DFT results

[DFT (LDA)] rhombohedral Pt4Au3 in R3m, +2% uniaxial strain parallel to [0001] (remark: doubtful): strain energy per atom = 3.188 meV per atom
[DFT (PBE)] orthorhombic In2GaAs3 in Imm2: first-shell As bond distance (max.) = 2.671 Å
[DFT (LDA)] tetragonal Mg4SSeTe2 in P-42m, +1% (001) biaxial strain: strain energy per atom = 0.624 meV per atom, average in-plane normal stress (+ tensile, − compressive) = 0.370 GPa
[DFT (PBE)] tetragonal Co4Hf4Ge7 in I4/mmm, -1% (001) biaxial strain: volume per atom = 14.9 Å^3/atom
[rVV10] Sn4Ge4Te9S3 in P1: volume per atom = 32.4 Å^3/atom
[SevenNet-l3i5 (machine-learned potential)] cubic AsTe in Fm-3m, -0.5% (001) biaxial strain: strain energy per atom = 0.694 meV per atom, average in-plane normal stress (+ tensile, − compressive) = -0.848 GPa
[DFT (r2SCAN)] hexagonal MgCo6P4 in P-6m2, +1% uniaxial strain parallel to [0001]: lattice constant a = 6.480 Å, lattice constant c = 3.370 Å, density ρ = 6.800 g/cm^3, average nearest-neighbour interatomic distance = 2.248 Å, minimum first-shell coordination distance d_min of Mg = 2.683 Å, first-shell Mg bond distance (max.) = 2.804 Å [experiment: unstrained MgCo6P4 (P-6m2): a = 6.609, c = 3.38 Å (X-ray diffraction)]
[DFT (PBEsol)] monoclinic Pt8GeSi7 in Pm, -2.25% (010) biaxial strain: mean density of states in a window of roughly ±0.4 eV centred on EF = 0.236 states/eV per atom, strain energy per atom = 10.51 meV per atom, average in-plane normal stress (+ tensile, − compressive) = -5.007 GPa
[DFT (PBE)] orthorhombic DyFe5GaAl6 in Imm2: lattice constant a = 5.021 Å, unit cell dimension b = 8.665 Å, lattice constant c = 8.622 Å
[CHGNet 0.3.0+D3(BJ) (machine-learned potential)] hexagonal WMoSe4 in P-6m2, -2.25% uniaxial strain parallel to [0001]: strain energy per atom = 1.780 meV per atom, applied uniaxial stress (σ > 0 for tension) = -1.370 GPa
[GFN1-xTB (tight binding)] Co2PtNiSi4 in Pm, at 4.5 GPa (remark: doubtful: it relaxed to a cell whose proportions differ from the given one's by over 8%): volume per atom = 13.1 Å^3/atom
[PET-OMat-S (machine-learned potential)] tetragonal K3ZnCl5 in I4/mcm: heat of formation = -1.86 eV atom⁻¹
[DFT (r2SCAN)] monoclinic In2Ga3AlP6 in Cm: lattice constant a = 19.74 Å, unit cell dimension b = 3.652 Å, lattice constant c = 7.002 Å, density ρ = 4.411 g/cm^3, average nearest-neighbour interatomic distance = 2.404 Å, ∠(a, c) of the conventional cell = 103.6 °
[DFT (PBE)] tetragonal LiCoPO4 in I-4: highest spin magnetic moment among all atomic sites = 2.701 μ_B [experiment: LiCoPO4 (olivine, orthorhombic, Pnma): ordered moment 3.54 μB (single crystal, for Co, 2 K, single-crystal neutron diffraction)]
[PBE+D3(BJ)] orthorhombic NbW2MoS8 in Imm2, -4.5% uniaxial strain parallel to [001] (remark: doubtful: the average over energy may be far from the value at the Fermi level itself, and can even change the other way): mean density of states in a window of roughly ±0.4 eV centred on EF = 0.256 states/eV per atom
[hybrid DFT (HSE06)] rhombohedral B2Al5As5Sb2 in R3m: theoretical direct gap Eg,dir = 1.510 eV
[PBE+D3(BJ)] hexagonal WMoS4 in P-6m2: volume per atom = 17.3 Å^3/atom
[PBE+D3(BJ)] rhombohedral CdZnSi2O6 in R3 (remark: doubtful): directionally averaged hole effective mass (harmonic mean) = 2.132 m₀
[DFT (PBE)] trigonal YGa2AlN4 in P3m1: effective mass of electrons = 0.23 m₀
[LAK] orthorhombic In2Sb2SeSTe4 in Imm2 (remark: doubtful: it includes the strain energy of another functional's geometry): heat of formation = -0.05 eV atom⁻¹
[PBE+D3(BJ)] SnZnO2 in P4mm: volume per atom = 16.8 Å^3/atom
[DFT (PBEsol)] hexagonal SnAl2 in P6_222 (remark: without LO-TO splitting): maximum zone-center phonon frequency (no LO-TO splitting) = 212 cm^-1
[DFT (LDA)] monoclinic RuNiGe2 in P2_1/m: volume per atom = 13.7 Å^3/atom
[DFT (PBEsol)] FeCo3Ni2 in P3m1 (remark: doubtful): mean density of states in a window of roughly ±0.4 eV centred on EF = 1.180 states/eV per atom, spin polarisation of the electronic states near the Fermi level = -41.93 %